DFT results

HSE06 + SOC gives AlAsP (75% P)/AlP (substrate: AlAs0.25P0.75(001)) a conduction band offset of the second layer with respect to the first layer of -0.106 eV, a valence band offset of the first layer with respect to the second layer of 0.148 eV, a calculated Eg(first layer) of 2.11 eV and a calculated Eg(second layer) of 2.15 eV.

r2SCAN+rVV10 predicts that R-3c NdAlO3(01-12) on Cmcm Ta3N5(110) has a shortest interatomic distance across the interface of 1.94 Å.

r2SCAN+rVV10 predicts that the Ti2GaC(0001) [P6_3/mmc]/LuS(100) [Fm-3m] interface, lattice match 2 has a work of interfacial separation of 2.41 J m⁻², a shortest interatomic distance across the interface of 2.57 Å and a contact potential difference Φ(film) − Φ(substrate) of 2.42 eV.

r2SCAN+rVV10 with HSE06 band edges predicts that the WSe2(0001) [P6_3/mmc]/BaMg2As2(0001) [P-3m1] interface, lattice match 2 has a valence band offset of the film with respect to the substrate of -0.802 eV and a conduction band offset of the film with respect to the substrate of -0.960 eV.

HSE06 + SOC gives Si0.09375Ge0.90625/Hg0.1875Zn0.8125S0.6875Se0.125Te0.1875 on GaAs(110) a valence band offset of the first layer with respect to the second layer of 1.33 eV, a calculated Eg(first layer) of 0.745 eV and a calculated Eg(second layer) of 1.84 eV.

r2SCAN+rVV10 gives the Pt(110) [Fm-3m]/RbHgF3(110) [Pm-3m] interface, lattice match 2 a shortest interatomic distance across the interface of 2.02 Å and an interface dipole (ID) of -0.390 eV.

r2SCAN+rVV10 with HSE06 band edges predicts that a Mo0.5W0.5Se2/WTeSe van der Waals heterostructure has a conduction band offset of the top layer with respect to the bottom layer of 0.221 eV.

r2SCAN+rVV10 gives the BaTi2O5(10-1) [C2]/BaTiO3(110) [P4mm] interface a work of interfacial separation of 2.10 J m⁻², a shortest interatomic distance across the interface of 1.88 Å and an interface dipole (ID) of 0.180 eV.

r2SCAN gives Ti3AlC4 (Pm-3m) an adhesion work on the Ru(0001) surface (r2SCAN meta-GGA) of 4.22 J m⁻² and a wetting ratio with the ruthenium (0001) surface calculated using the r²SCAN meta-GGA of 0.749.

In experiments on Ta2Bi2CaO9 (Cmc21), the volume is 13.21 Å³/atom (diffraction). r2SCAN predicts that Aurivillius-phase Ta2Bi2CaO9 (Cmc2_1) has a cell volume per atom of 13.4 Å^3/atom.

r2SCAN+rVV10 predicts that Fm-3m CsF(100) on P42/mnm SnO2(100) has a work of interfacial separation of 0.186 J m⁻², a shortest interatomic distance across the interface of 3.18 Å and an interface dipole (ID) of -0.309 eV.

r2SCAN+rVV10 predicts that the PbTiO3(100) [P4mm]/La2O3(0001) [P-3m1] interface has a work of interfacial separation of 1.59 J m⁻², a shortest interatomic distance across the interface of 1.84 Å and an interface dipole (ID) of 0.257 eV.